Computed values

Q: What does rev-vdW-DF2 give for trigonal TiMo2S2Se4 in P-3m1, no. 164?
A: The calculated energy band gap is 0.00 eV.

Task: estimate the r²SCAN result for monoclinic C14H24Si2 in C2/m, no. 12 (remark: doubtful).
Answer: CBM effective mass 2.49 mₑ

Q: What does MACE-MPA-0 (machine-learned potential) give for trigonal Al2Ga2NP3 in P3m1, no. 156 (+1.5% uniaxial strain along [0001])?
A: The total energy per atom referenced to zero strain is 2.094 meV per atom and the uniaxial stress (+ tensile, − compressive) is 2.449 GPa.

Task: estimate the HSE result for wurtzite CdSe in P63mc (+2.4% uniaxial strain along [1-100]).
Answer: mean ε_trans -0.827 %

Task: estimate the HSE result for rhombohedral In2Hf2C in R-3m, no. 166.
Answer: mean atomic volume 19.5 Å3/atom

Q: What does N12-SX give for triclinic Se2S in P1, no. 1 (-3.6% biaxial strain in the (001) plane)?
A: The calculated lowest direct bandgap is 2.405 eV and the mh* (harmonic average over directions) is 1.346 mₑ.

Task: estimate the HSE result for tetragonal WMo in P4/nmm, no. 129.
Answer: electronic density of states near the Fermi level (within about 0.2 eV) 0.402 states/eV per atom and Fermi velocity averaged over the Fermi surface 6.108 10⁵ m/s

Task: estimate the DFT-LDA result for tetragonal MnAu2GeSe4 in I-42m, no. 121 (remark: doubtful: it includes the strain energy of another functional's geometry).
Answer: formation energy 0.04 eV atom⁻¹

Task: estimate the rVV10 result for triclinic C6H14N4O4Se2 in P-1, no. 2 (remark: doubtful).
Answer: CBM effective mass 3.74 mₑ

Task: estimate the PET-OMat-S (machine-learned potential) result for orthorhombic bismuth(III) telluride in Fdd2, no. 43 (+1% biaxial strain in the (100) plane) (remark: doubtful: it relaxed to a cell whose proportions differ from the given one's by over 8%).
Answer: total energy per atom referenced to zero strain 0.577 meV per atom and average of the two in-plane principal stresses (tension taken as positive) 0.230 GPa

Q: What does SevenNet-l3i5 (machine-learned potential) give for tetragonal YMg4Sr3 in P4/mmm, no. 123?
A: The compression modulus is 26 GPa.

Task: estimate the r²SCAN result for orthorhombic Al6PSb5 in Pmmm, no. 47 (at 4.5 GPa).
Answer: maximum distance from P to its first-shell neighbors 2.578 angstrom and volumetric strain -6.444 %

Task: estimate the GGA-PBEsol result for monoclinic NiRhSi3Ge in Pm, no. 6.
Answer: calculated energy band gap 0.00 eV

Q: What does MACE-MPA-0 (machine-learned potential) give for rhombohedral WHfCSi in R3m, no. 160?
A: The mean atomic volume is 14.0 Å3/atom.

Q: What does r²SCAN give for SrZnF4 in Cmcm?
A: The mean atomic volume is 14.1 Å3/atom.
Experiment gives SrZnF4 (I41/a) a volume of 14.42 Å³/atom (diffraction).

Task: estimate the GGA-PBEsol result for ZrSi3C4 in Amm2.
Answer: calculated energy band gap 0.82 eV